Simulation summary

| Crystal | Space group | Case | Method | Remark | Result | observed |
|---|---|---|---|---|---|---|
| MoGeSi | I4mm | - | DFT (PBEsol) | - | average DOS within approximately ±0.2 eV of the Fermi level 0.139 states/eV per atom | - |
| rutile VO2 | - | - | vdW-DF-cx | - | magnetic moment 0.33 Bohr magnetons per atom | - |
| BAl2P2As | Imm2 | (100) slab, 9.2 Å thick | DFT (PBE) | - | IP 5.46 eV | - |
| Sn2SbCl | R-3m | (11-20) surface, 6.7 Å film | DFT (PBE) | - | average nearest-neighbour interatomic distance 2.945 Å; vertical distance between the film's topmost and bottommost nuclei 4.551 Å; smallest interatomic separation 2.909 Å | - |
| Cs2SBr3I3 | R3m | - | PW91 | doubtful: it includes the strain energy of another functional's geometry | formation energy per atom -0.85 eV per atom | - |
| IrSbTe | Pca21 | (100) slab, 12.8 Å thick | DFT (PBE) | - | electron affinity 4.59 eV | - |
| Cu3Au-type Ni3Mn | - | (111) slab, 8.1 Å thick | DFT (PBEsol) | - | magnetic moment 1.27 Bohr magnetons per atom | - |
| PtNbSSe3 | P3m1 | neutral Nb monovacancy (V(Nb)), 24-atom simulation cell | PBE+D3(BJ) | - | average outward relaxation of the first-neighbor shell around the defect -0.049 Å; displacement d_max of the most displaced host atom 0.188 Å | - |
| Mo4S3Se3Te2 | Pm | neutral Se vacancy (site 1 of 3), 24-atom cell, from the pure elements | rSCAN | doubtful: it includes the strain energy of another functional's geometry | energy of formation 2.67 eV | - |
| cuprite Cu2O | - | - | SevenNet-0 (machine-learned potential) | - | volume per atom 13.1 Å^3/atom | volume = 12.97 Å³/atom (diffraction) |
| alpha-Ga | - | (001) slab, 11.2 Å thick | rSCAN | - | work function 4.24 eV | Ga (α-Ga, Cmce): work function = 4.35 eV |
| PbSi2C3 | Imm2 | - | HSE06 hybrid DFT | - | computed E_gap 1.54 eV | - |
| LaNi2P2 | I4/mmm | (100) surface, 8.0 Å film | PET-OMat-S (machine-learned potential) | - | surface energy per unit area 1.04 J/m² | - |
| In2MoWAs2 | C2/m | - | DFT (PBEsol) | - | formation energy per atom 0.21 eV per atom | - |
| Sb2AsClBr2 | Pmn21 | sheet, 2 monolayers | HSE06@PBE | doubtful: the cells may differ in a second way, such as a distortion that only some of them made, so their differences needn't come from the stated change | computed minimum direct band gap 1.569 eV | - |
| Al8P3As5 | Cm | substitutional Se on the As site (Se(As)) (site 3 of 5), on 1 of 10 sublattice sites | DFT (PBEsol) | - | computed maximum bandgap in the neighbourhood of the Fermi energy 1.149 eV; computed highest occupied to lowest unoccupied eigenvalue gap 0.000 eV | - |